formula, symmetry, case, theory, remark, result, measured
ZrO2 (zirconium oxide), "P42/nmc, tetragonal", "-1.5% (001) biaxial strain, out-of-plane dimension fixed", rigid-ion Morse (force field), doubtful, E(ε) − E(0) 12.81 meV/atom; mean in-plane stress σ∥ (positive = tensile) -12.87 GPa, -
ordered Ga0.5Al0.5N, "P3m1, trigonal", +1% equibiaxial strain in (0001), HSE06@PBE, -, calculated VBM–CBM gap 4.0 eV, -
Ni3GeSi2, "Pm, monoclinic", -, LDA, -, mean density of states in a window of roughly ±0.4 eV centred on EF 0.314 states/eV per atom, -
CaLu2FeO6, R-3, -, PBEsol, -, maximum spin magnetic moment on a single atom 1.726 Bohr magnetons, -
Li5AgTe3, "P-62m, hexagonal", -, r2SCAN, -, ρ_calc 3.773 g/cm3; nearest-neighbor distance averaged over all atoms 2.761 Å; cell parameter a 7.943 Å; cell length c 4.232 Å; average distance from the Li site to its first coordination shell 3.029 Å, -
Ruddlesden-Popper distrontium titanate, "I4/mmm, tetragonal", under 5 GPa, PBEsol, -, cell parameter a 3.833 Å; cell length c 12.38 Å; ρ_calc 5.241 g/cm3; nearest-neighbor distance averaged over all atoms 2.075 Å; minimum distance from O to its nearest neighbors 1.916 Å; d_max from O to its first coordination shell 1.975 Å, "Sr2TiO4 (I4/mmm) at ambient pressure: a = 3.885, c = 12.59 Å (powder diffraction), density = 4.7 g/cm³"
alpha-stannous oxide, "P4/nmm, tetragonal", -2.25% equibiaxial strain in (001), PBE+D3(BJ), -, min. optical phonon freq. at Γ (imag. as negative) 115.0 1/cm, -
CaHgAs, "P63/mmc, hexagonal", -, rSCAN, -, mean density of states in a window of roughly ±0.2 eV centred on EF 0.378 states/eV per atom, -
Ta2Nb2TiC5, Cm, -, LDA, doubtful: it includes the strain energy of another functional's geometry, formation energy -0.7 eV/atom, -
calcium metagermanate perovskite, "Pnma, orthorhombic", -, MACE-MPA-0 (machine-learned potential), -, cell volume per atom 11 Å³/atom, volume = 10.32 Å³/atom (diffraction)
Si2GeO6, C222, +3% biaxial strain in the (001) plane, rigid-ion Morse (force field), -, E(ε) − E(0) 10.59 meV/atom; mean in-plane stress σ∥ (positive = tensile) 3.766 GPa, -
cubic CsPbCl3, Pm-3m, -, PET-OMat-S (machine-learned potential), -, cell volume per atom 38 Å³/atom, volume = 35.22 Å³/atom (diffraction)
ordered Si0.5Sn0.5, "R3m, rhombohedral", strained +1.8% in shear between [1-100] and [11-20], AM05, -, calculated VBM–CBM gap 0.0 eV, -
SiC (carborundum), "P3m1, trigonal", +1.2% equibiaxial strain in (10-10), GW (G0W0@PBEsol), -, calculated VBM–CBM gap 2.4 eV, "unstrained SiC (6H, P63mc): band gap = 3.0 eV (indirect)"
orthorhombic lanthanum scandium oxide, "Pnma, orthorhombic", "+2% (001) biaxial strain, out-of-plane dimension fixed", PBEsol, -, reciprocal of the direction-averaged inverse hole effective mass 1.508 m_0; E(ε) − E(0) 10.84 meV/atom; mean in-plane stress σ∥ (positive = tensile) 6.706 GPa, -
ZnSiN2 (zinc silicon nitride), "P3m1, trigonal", +0.8% axial strain in the [1-100] direction, PBEsol, -, cell volume per atom 10 Å³/atom, -